Calculated properties

DFT-PBEsol predicts that alpha-Sn (space group Fd-3m, No. 227) has a mean atomic volume of 34.8 Å3/atom. Experimentally, it has a volume of 34.19 Å³/atom (diffraction).
DFT-HSE06 gives BaCu2GeS3Se (space group P1, No. 1) a calculated band-gap energy of 1.89 eV.
r²SCAN+SOC predicts that AgAu3Nb (space group Cm, No. 8) has a mean atomic volume of 17.3 Å3/atom.
SCAN+rVV10 predicts that Au3Rh (space group Pm-3m, No. 221) has a mean atomic volume of 16.0 Å3/atom.